DFT results

Q: What does PET-OMat-S (machine-learned potential) give for CrSi₂ (Fm3̄m)?
A: The lowest zone-center optical phonon frequency (negative if imaginary) is 252.3 cm⁻¹.

Task: estimate the PBEsol result for Al₅As₄Sb (R3m) (+1.6% strain along the [0001] axis, no transverse cell relaxation).
Answer: avg. NN distance rNN 2.498 Å, shortest bond length from As to its first coordination sphere 2.482 Å and maximum distance from As to its first-shell neighbors 2.496 Å

Q: What does PBE give for LiAg3Ir2O6 (C2/m) (-2% uniaxial strain along [010])?
A: The density of states within about 0.4 eV of the Fermi energy is 0.480 states/eV per atom, the spin polarization near EF is -40.97 %, the largest on-site spin moment is 0.620 Bohr magnetons, the strain-induced change in total energy is 1.520 meV/atom and the tension-positive uniaxial stress is -1.683 GPa.

Task: estimate the PBE+U result for Rh₃Cr₂Sr₆O₁₅ (R32).
Answer: unit-cell parameter a 9.798 Å and c-axis lattice parameter 13.12 Å

Q: What does SevenNet-0 (machine-learned potential) give for BaKH₃ (Pm3̄m)?
A: The volume per atom is 20.6 Å^3/atom.

Task: estimate the PBEsol+D3 result for Bi₂Sb₂Se₃Te₃ (Pm) (-1.5% (001) biaxial strain).
Answer: calculated band-gap energy 0.20 eV

Q: What does HSE06@PBE give for Rh2O3(II)-type Ga₂O₃?
A: The calculated lowest direct bandgap is 3.856 eV.
In experiments on Ga2O3 (β, C2/m), the smallest direct gap is 4.9 eV (ARPES).

Q: What does rev-vdW-DF2 give for GaB₇N₈ (Imm2)?
A: The volume per atom is 9.8 Å^3/atom.

Q: What does PET-MAD-S 1.6 (machine-learned potential) give for eulytite (Bi₄Si₃O₁₂) (-1.6% uniaxial deformation along [001])?
A: The volume per atom is 14.2 Å^3/atom.
Experimentally, unstrained Bi4Si3O12 (I-43d) has a volume of 14.38 Å³/atom (diffraction).

Task: estimate the MACE-MPA-0+D3(BJ) (machine-learned potential) result for SnCd₂SiO₆ (R3).
Answer: G_Hill 47.76 GPa, Young's modulus E in the Hill approximation 129.3 GPa, elastic stiffness constant C11 285.9 GPa, elastic stiffness constant C12 139.1 GPa, elastic stiffness constant C13 80.13 GPa and elastic stiffness constant C33 196.6 GPa

Q: What does HSE06@PBE give for α-quartz-type GaAsO₄ ((101̄0) plane strained biaxially by +1.6%, remaining dimensions unchanged)?
A: The calculated lowest direct bandgap is 5.155 eV.

Task: estimate the PBEsol result for GeSiCSn (P3m1) (-3% biaxial strain in the (0001) plane).
Answer: strain component in the direction normal to (0001) 1.038 %

Task: estimate the PBE+D3(BJ) result for GeSiAs₂Cl₂ (C2) (+0.75% (001) biaxial strain).
Answer: strain-induced change in total energy 0.185 meV/atom and average in-plane stress (σxx + σyy)/2 (tensile > 0) 0.153 GPa

Task: estimate the LDA result for a 2D sheet of BN (-1.2% uniaxial strain along the shortest lattice vector).
Answer: ionisation energy 6.07 eV

Q: What does PBE+D3(BJ) give for Mo2SSe2Te (P-3m1)?
A: The calculated band-gap energy is 0.40 eV.

Q: What does PBEsol give for Fe₆GeSi (P4/mmm) (-1% (001) biaxial strain)?
A: The density of states within about 0.2 eV of the Fermi energy is 0.825 states/eV per atom, the spin polarization near EF is -58.83 %, the largest on-site spin moment is 2.098 Bohr magnetons, the strain-induced change in total energy is 1.121 meV/atom and the average in-plane stress (σxx + σyy)/2 (tensile > 0) is -1.678 GPa.